DFT results

trigonal C6 Ta4 W1 Zr1 [P3m1, trigonal] by PET-OMAD-S (machine-learned potential) → volume 11.1 Å³ per atom
α-BiNbO4 by SevenNet-l3i5 (machine-learned potential) → volume 14.7 Å³ per atom; vs experimental value: volume = 13.83 Å³/atom (diffraction)
Al3PAs2 [P3m1], +1% biaxial strain in the (11-20) plane by PET-MAD-S 1.6 (machine-learned potential) → volume 22.4 Å³ per atom
tetragonal I1 Li1 [I4/mmm, tetragonal] by r2SCAN+rVV10 → volume 31.4 Å³ per atom; vs experimental value: I1 Li1 (Fm-3m): volume = 27.00 Å³/atom (diffraction)
ZrGeO4 [I-4m2], +1.5% biaxial strain in the (110) plane by PBE → volume 13.2 Å³ per atom; vs experimental value: unstrained ZrGeO4 (I41/a): volume = 10.41 Å³/atom (diffraction)
Pb2FeTaO6 [P4/mmm], +2.4% biaxial strain in the (001) plane by PBEsol (remark: not the ground state) → volume 12.7 Å³ per atom
cubic Al1 Mg1 [Pm-3m, cubic] by MACE-MPA-0 (machine-learned potential) → volume 19.5 Å³ per atom
trigonal As1 B2 Sb1 [P3m1, trigonal], -0.8% biaxial strain in the (0001) plane by PET-OMAD-S (machine-learned potential) → volume 15.5 Å³ per atom
KLaTi2O6 [P4/mmm] by LDA → volume 11.5 Å³ per atom
Mg3Zn5Se8 [Pm] by PBEsol → volume 23.8 Å³ per atom
monoclinic S8 Sn1 Ti1 Zr2 [C2/m, monoclinic], C2/m order with 67% unlike pairs by PET-OMat-S+D3(BJ) (machine-learned potential) → volume 21.9 Å³ per atom
tetragonal Mo1 O6 W1 [P4mm, tetragonal], -3.6% uniaxial strain along [110] by PBE → volume 14.5 Å³ per atom
trigonal Ge2 Pt7 Si2 [P3m1, trigonal] by LDA → volume 15.7 Å³ per atom
monoclinic O8 Si1 Sn3 [P2, monoclinic] by rigid-ion Morse (force field) → volume 10.9 Å³ per atom
Zn2Sc2O5 [P63/mmc], -2.25% biaxial strain in the (11-20) plane by PBE → volume 12.4 Å³ per atom
monoclinic Cu5 Ni3 [Cm, monoclinic], +1.5% biaxial strain in the (001) plane by MACE-MPA-0 (machine-learned potential) → volume 11.7 Å³ per atom
monoclinic Co7 Cu1 Ta4 [C2/m, monoclinic] by AM05 → volume 12.3 Å³ per atom
rhombohedral Ba2 La1 O6 Ta1 [R-3, rhombohedral] by PET-OMat-S (machine-learned potential) → volume 16.6 Å³ per atom
AlIn3P4 [Cm] by r2SCAN → volume 24.3 Å³ per atom
hexagonal Co2 Ge2 Pd1 Pt1 [P-6m2, hexagonal] by PET-OMat-S (machine-learned potential) → volume 13.9 Å³ per atom
monoclinic Ga1 In1 O3 [Cm, monoclinic] by PBE → volume 12.5 Å³ per atom; vs experimental value: Ga1 In1 O3 (P63/mmc): volume = 11.42 Å³/atom (diffraction)
tetragonal Ba1 Hf2 O6 Sr1 [P4/mmm, tetragonal], +2% biaxial strain in the (100) plane by PBE → volume 15.0 Å³ per atom
orthorhombic O9 Pb3 Ti2 Zr1 [Cmmm, orthorhombic], at 3 GPa by r2SCAN → volume 12.8 Å³ per atom
rhombohedral Mg2 O6 Si1 Ti1 [R3, rhombohedral] by PET-MAD-S 1.6 (machine-learned potential) → volume 9.4 Å³ per atom